First-principles data

DFT (PBEsol) gives the (100) surface of VSiSb (P4/nmm) (7.0 Å film) a WF of 4.50 eV.
hybrid DFT (HSE06) gives a (110)-oriented tetragonal Zr₅Ru₄Ni surface (P4/mmm) (4.5 Å film) a WF of 3.92 eV.
DFT (r2SCAN) gives a (100)-oriented tetragonal WRu₄Al₃ surface (I4/mmm) (10.6 Å film) a WF of 4.88 eV.
DFT (PBEsol) predicts that a (101)-oriented tetragonal Nb₂Pt surface (I4/mcm) (12.0 Å film) (remark: doubtful: this method may have relaxed the cell to another structure than the given one) has a WF of 4.40 eV.
r2SCAN+SOC gives a sheet of Zr2SeTe3 (P-3m1) (1 layer) a WF of 5.03 eV.
HISS predicts that a (101)-oriented tetragonal Pt₄AgCu₅ surface (P4/mmm) (10.8 Å film) has a WF of 4.88 eV.
DFT (r2SCAN) gives a Pb substitutional on Ga (site 4 of 6) in a sheet of Ga₃SeS₂ (1 in 18) (remark: doubtful) a WF of 4.67 eV.
rev-vdW-DF2 gives a (010)-oriented monoclinic Sc₅MoN₆ surface (C2/m) (4.7 Å film) a WF of 2.86 eV.
SOGGA predicts that a (0001)-oriented trigonal Ti₆Sn₂O surface (P-3m1) (18.9 Å film) has a WF of 4.31 eV.
WC gives a (11-20)-oriented hexagonal TiVMo₂N₄ surface (P-6m2) (5.6 Å film) a WF of 3.53 eV.
DFT (PBEsol) gives a (10-10)-cut slab of Ti₃In₃Al₂ (about 13 Å thick (on the ordered crystal's own axes)) a WF of 3.94 eV.
r2SCAN+D3(BJ)+SOC gives the (001) surface of Mg6Ga5Al (Immm) (12.8 Å film) a WF of 3.81 eV.
vdW-DF3-opt1 gives a sheet of CuBi a WF of 3.96 eV.
HSE06+D3(BJ) predicts that a nanosheet of monoclinic KOsOBr₄ (C2/m) (2 layers) (remark: doubtful) has a WF of 6.74 eV.
rVV10 predicts that a (010)-oriented orthorhombic Ag₂AsSe₃ surface (Imm2) (18.0 Å film) has a WF of 5.32 eV.
r2SCAN+SOC predicts that a (110)-oriented tetragonal TiWN surface (I4₁md) (6.0 Å film) has a WF of 3.63 eV.
HSE12 gives a (001)-oriented orthorhombic HfCrAl₄ surface (Pmma) (6.6 Å film) a WF of 4.36 eV.
DFT (PBEsol) predicts that a (110)-cut slab of ScZr₄N₅ (about 10 Å thick ({210} on the underlying cubic axes), with O for the outermost N) has a WF of 2.63 eV.
GAM predicts that a (010)-cut slab of Ca₃YZr₂N₆ (about 10 Å thick ({11-20} on the underlying hexagonal axes), with Cd for the outermost Ca) has a WF of 4.87 eV.
DFT (r2SCAN) predicts that a (101)-oriented tetragonal Ti₄Rh₅Al surface (P4/mmm) (11.5 Å film) has a WF of 3.75 eV.
HSE12s gives a (0001)-oriented rhombohedral Ni₂AgSn₄ surface (R-3m) (8.8 Å film) a WF of 4.32 eV.
optB88-vdW gives a (110)-oriented tetragonal Sc₅Ru₄Rh surface (P4/mmm) (9.0 Å film) a WF of 4.32 eV.
hybrid DFT (HSE06) predicts that a (101)-oriented tetragonal Ba₉Ga₄ surface (I4/m) (10.4 Å film) has a WF of 2.25 eV.
r2SCAN+SOC predicts that a (110)-oriented tetragonal MgZrZn₂ surface (P4/mmm) (8.7 Å film) has a WF of 3.85 eV.
DFT (PBEsol) gives a (100)-oriented tetragonal Mg₄PtCu surface (I422) (6.4 Å film) a WF of 3.23 eV.
DFT (PBEsol) gives the (110) surface of Sc2AgGa (P4/mmm) (7.0 Å film) a WF of 3.71 eV.
DFT (PBEsol) predicts that a (010)-oriented orthorhombic La₅FeAg₂ surface (Pbam) (18.3 Å film) has a WF of 3.07 eV.
r2SCAN+rVV10 gives a (100)-oriented monoclinic Fe₅Pd₇ surface (C2/m) (19.8 Å film) a WF of 4.36 eV.
HSE03 gives the (11-20) surface of hcp Au (P63/mmc) (7.1 Å film) (remark: doubtful) a WF of 4.93 eV. As measured, Au (fcc, Fm-3m) has a work function of 5.26 eV (He I UPS).
DFT (PBEsol) predicts that the (100) surface of TaCo3 (I4/mmm) (7.2 Å film) has a WF of 4.55 eV.
DFT (PBEsol) predicts that a (010)-oriented orthorhombic Zr₃Ir₂NiZnAl₂ surface (Amm2) (12.2 Å film) has a WF of 4.14 eV.
DFT (PBEsol) gives the (001) surface of Ti3CuAl2 (P2/m) (20.5 Å film) a WF of 4.31 eV.